[r2SCAN] NaKPdC2 (P3m1, no. 156): ΔE_f = -0.1 eV atom⁻¹
[r2SCAN] Fe2Ni2Ga (R-3m, no. 166) (remark: without LO-TO splitting): highest optical phonon frequency at Γ = 261 cm^-1
[MS-B86bl] Mn5Fe3N2 (I4/mmm, no. 139): V/N = 12 Å^3/atom
[PBEsol] tetragonal zircon bismuth orthovanadate (I41/amd, no. 141), (001)-plane biaxial strain: -0.8%: lowest zone-center optical phonon frequency (negative if imaginary) = 56.91 cm^-1, mean clamped-ion dielectric constant = 5.868, directionally averaged long-wavelength refractive index = 2.422, birefringence n_∥ − n_⊥ relative to the optic axis = 0.362; vs lab value: unstrained BiVO4 (phase not stated): refractive index 2.45 (single crystal, at 670 nm, mean refractive index)
[r2SCAN] VNiAs (P-62m, no. 189): density = 7.999 g/cm3, mean nearest-neighbour (NN) spacing = 2.355 angstrom, a-axis length = 5.990 angstrom, lattice constant c = 3.698 angstrom, ⟨d⟩ from the V site to its 15 NNs = 2.811 angstrom
[PBEsol] KMg4Sb3 (R-3m, no. 166), (0001)-plane biaxial strain: +3%: lowest zone-center optical phonon frequency (negative if imaginary) = 48.10 cm^-1
[PBEsol] Pt5Cd (C2/m, no. 12): near-Fermi-level density of states (DOS, window half-width ≈ 0.2 eV) = 1.062 states/eV per atom, Voigt–Reuss–Hill shear modulus = 71.86 GPa, modulus of elasticity (Hill average) = 196.3 GPa, Hill-averaged Poisson ratio = 0.366, isotropic aggregate V_P = 4.179 km/s, v_t (polycrystal) = 1.923 km/s
[r2SCAN+SOC] ScPtSn (F-43m, no. 216): V/N = 22 Å^3/atom; vs lab value: ScPtSn (P-62c): volume 19.13 Å³/atom (diffraction)
[r2SCAN] wurtzite boron monophosphide, uniaxial strain ∥ [11-20]: -0.8% (remark: without LO-TO splitting): highest optical phonon frequency at Γ = 827 cm^-1; vs lab value: unstrained BP (zinc blende, F-43m): highest zone-centre phonon 794 cm⁻¹ (300 K, Raman scattering)
[HSE06] Al3PBiSb (P3m1, no. 156): elastic Debye temperature θ_D = 301.9 K
[LDA] Ga2Al2N3As (P3m1), +2% biaxial strain in the (0001) plane: near-Fermi-level density of states (DOS, window half-width ≈ 0.2 eV) = 0.095 states/eV per atom
[HSE06] RbSrTlCl6 (P312, no. 149), with the lattice vectors of CsSrTlCl6: theoretical band gap E_g = 3.8 eV
[r2SCAN] ordered AlAs0.8Sb0.2 (R3m, no. 160), with the lattice vectors of Ga5As4Sb: lowest zone-center optical phonon frequency (negative if imaginary) = 47.02 cm^-1
[HSE06] Na4AuBr3 (Cmmm, no. 65): theoretical band gap E_g = 2.9 eV
[PBEsol] CaYZn2Ga4 (Amm2, no. 38): V/N = 18 Å^3/atom
[r2SCAN] ZrCo2Sb2 (I4/mmm, no. 139) (remark: without LO-TO splitting): highest optical phonon frequency at Γ = 285 cm^-1
[HSE06] Sn2Ge4Se2Te3S (Cm, no. 8) (remark: doubtful): electron effective mass m* = 0.19 m_0
[PET-OMat-S (machine-learned potential)] Al3CoNi2 (P4/mmm, no. 123): lowest zone-center optical phonon frequency (negative if imaginary) = 143.9 cm^-1
[PBEsol] ordered Sc0.5In0.5N (P-4m2, no. 115), uniaxial strain ∥ [001]: -1.5%: theoretical minimum vertical band gap = 1.964 eV
[rSCAN] C54 TiSi2 (Fddd): near-Fermi-level density of states (DOS, window half-width ≈ 0.2 eV) = 0.348 states/eV per atom
[HSE06] tetragonal VIr: theoretical band gap E_g = 0.0 eV
[HSE06] CsRbK2ZnP2 (R3m): theoretical minimum vertical band gap = 1.558 eV
[PBEsol] Ca2CdAl7 (P4mm, no. 99): ΔE_f = -0.2 eV atom⁻¹
[PBEsol] AgCu2Br4 (I-4, no. 82): K_0 = 19 GPa